Simulation summary

HFeO<sub>2</sub> [P-1], under an applied pressure of 4 GPa
functional: revTPSS
maximum atom-resolved spin moment: 3.785 μB
measured: HFeO2 (Pnma) at ambient pressure: ordered moment = 3.8 μB (powder, for Fe, quoted from Bocquet and Kennedy)